DFT results

SnTe (Pm3̄m, cubic), under an applied pressure of 4 GPa; HSE; theoretical electronic band gap 0.00 eV; vs measured: SnTe (Fm-3m) at ambient pressure: band gap 0.2 eV
SnGe₂SiO₈ (Cmmm, orthorhombic), under uniaxial strain of +1.6% in the [010] direction, other dimensions fixed; HSE06@PBE; theoretical electronic band gap 3.62 eV
Zr₄S₅Se₂Te (P3m1, trigonal); HSE06+D3(BJ); theoretical electronic band gap 0.00 eV
VS2 (Fmm2); TPSS; theoretical electronic band gap 0.00 eV
Hg4Cd2SeTe5 (Cm), on the lattice of Hg4Zn2SeTe5; r²SCAN (remark: doubtful: the gap is so narrow that the bands may be crossed or inverted); theoretical electronic band gap 0.08 eV
TlH₂N (P2₁/m, monoclinic), +1% isotropic strain within the (001) plane; HSE (remark: doubtful: a label or description may not fit the structure that was computed); theoretical electronic band gap 1.39 eV
YIrGe2 (Cmcm), at 3 GPa; HSEsol; theoretical electronic band gap 0.00 eV
WSnSe₄ (P2/m, monoclinic); r2SCAN+rVV10; theoretical electronic band gap 0.00 eV
VLa₃Sb₅ (P6₃/mcm, hexagonal); GGA-PBEsol; theoretical electronic band gap 0.00 eV
Ir₃CoLa₂B₄C₂ (C222, orthorhombic); r2SCAN-L; theoretical electronic band gap 0.00 eV
AlAu₃Mg₄ (R3̄m, rhombohedral); r2SCAN+D3(BJ); theoretical electronic band gap 0.00 eV
Ag5Tl3 (C2/m); r²SCAN; theoretical electronic band gap 0.00 eV
In₅Ag₃ (Cm, monoclinic); GGA-PBEsol; theoretical electronic band gap 0.00 eV
Al₂BiLuO₆ (P4/mmm, tetragonal); HISS; theoretical electronic band gap 4.94 eV
BeCaSrP₂ (Cmc2₁, orthorhombic); HSE; theoretical electronic band gap 1.44 eV
Sc2PtAl4Si2 (I4/mmm); DFT-LDA; theoretical electronic band gap 0.00 eV
ScGdO₃ (P6₃/mmc, hexagonal); TPSSh; theoretical electronic band gap 4.06 eV
BiPtS (P2₁3, cubic); r²SCAN; theoretical electronic band gap 0.00 eV
SnNiCu₂ (P4/mmm, tetragonal); WC; theoretical electronic band gap 0.00 eV
CdAg₂GeS₂Se₂ (Fmm2, orthorhombic); evGW0@r2SCAN; theoretical electronic band gap 1.09 eV
TiPbAs₂O₈ (C2/m, monoclinic); DD-PBE0; theoretical electronic band gap 4.40 eV
V₄CaO₁₀ (Pmm2, orthorhombic), alternating spin-up and spin-down (100) planes; r²SCAN; theoretical electronic band gap 0.00 eV
monoclinic AlNbO4 (C2/m), +1.5% uniaxial strain along [010]; DD-PBE0; theoretical electronic band gap 6.00 eV
Al₄ZnAs₄Te (R3m, rhombohedral), at the lattice parameters of ZnAl₄As₄Se; vdW-DF; theoretical electronic band gap 1.40 eV